How well do first-principles methods describe B17H17S2 (P-1)?

### Volume
| source | value | notes |
|---|---|---|
| lab | 9.84 Å³/atom | 150 K, diffraction |
| r2SCAN+rVV10 | 9.48 Å³/atom | calculated |